Computed values

| compound | symmetry | system | functional | remark | volume [Å³/atom] | observed |
|---|---|---|---|---|---|---|
| Bi3SbS3Te3 | Pm | - | rVV10 | - | 31.0 | - |
| KBr2 | C2/m | +3% biaxial strain in the (100) plane | DFT (PBEsol) | - | 41.1 | - |
| triclinic Mo2CuYO8 | No. 2 | - | MACE-MPA-0 (machine-learned potential) | - | 13.4 | Mo2CuYO8 (Pbca): volume = 14.91 Å³/atom (diffraction) |
| Mg5CdO6 | P-3m1 | - | DFT (r2SCAN) | - | 9.9 | - |
| tetragonal Mg3BN3 | No. 123 | -2% biaxial strain parallel to (001) | PET-OMat-S (machine-learned potential) | - | 10.6 | unstrained Mg3BN3 (P63/mmc): volume = 12.46 Å³/atom (diffraction) |
| orthorhombic ZnIn5 | No. 65 | - | BEEF-vdW | - | 26.9 | - |
| half-Heusler CuMgBi | F-43m | at 3 GPa | hybrid DFT (HSE06) | - | 20.7 | - |
| monoclinic Ag3CuRb2Fr2Te4 | No. 8 | - | DFT (r2SCAN) | - | 35.9 | - |
| tetragonal Cu2AgPS4 | No. 121 | - | hybrid DFT (HSE06) | - | 18.8 | - |
| PtB2O4 | C2/c | - | r2SCAN+rVV10 | - | 8.9 | - |
| tetragonal Ca3BaTe4 | No. 123 | pressurized to 2 GPa | SevenNet-0 (machine-learned potential) | - | 34.1 | - |
| Sr3GeO5 | P-43m | at 10 GPa | DFT-LDA | - | 14.6 | - |
| Pd2Tl3 | P-3m1 | -0.8% biaxial strain in the (10-10) plane | DFT (PBEsol) | - | 21.4 | - |
| CoNi2 | I4/mmm | - | SevenNet-0 (machine-learned potential) | - | 10.9 | - |
| L21 AlPd2Zr | - | +3% biaxial strain parallel to (001) | DFT (PBEsol) | - | 16.5 | - |
| SnGeO4 | Pmmm | +4.5% uniaxial strain along [100] | DFT (PBEsol) | - | 11.0 | - |
| monoclinic SeS2 | No. 5 | - | rev-vdW-DF2 | doubtful: it relaxed to a cell whose proportions differ from the given one's by over 8% | 24.3 | - |
| hexagonal Al9Ni2Sr | No. 191 | - | PET-OMat-S (machine-learned potential) | - | 17.7 | - |
| orthorhombic AlWO4 | No. 65 | +2.4% biaxial strain parallel to (010) | DFT (r2SCAN) | - | 10.2 | unstrained AlWO4 (C2/m): volume = 9.78 Å³/atom (diffraction) |
| tetragonal In4Sr3BaN4 | No. 107 | - | DFT (PBEsol) | - | 21.0 | - |
| rhombohedral ZnMgSe2 | No. 160 | - | DFT (PBEsol) | - | 24.2 | - |
| tetragonal AlGaBeSe4 | No. 82 | -0.8% biaxial strain parallel to (001) | DFT (PBEsol) | - | 21.8 | - |
| tetragonal Ti2Ru | No. 139 | - | PET-OMat-S (machine-learned potential) | - | 15.3 | - |
| monoclinic Zn2CdMgTe2S2 | No. 8 | - | optPBE-vdW | - | 27.2 | - |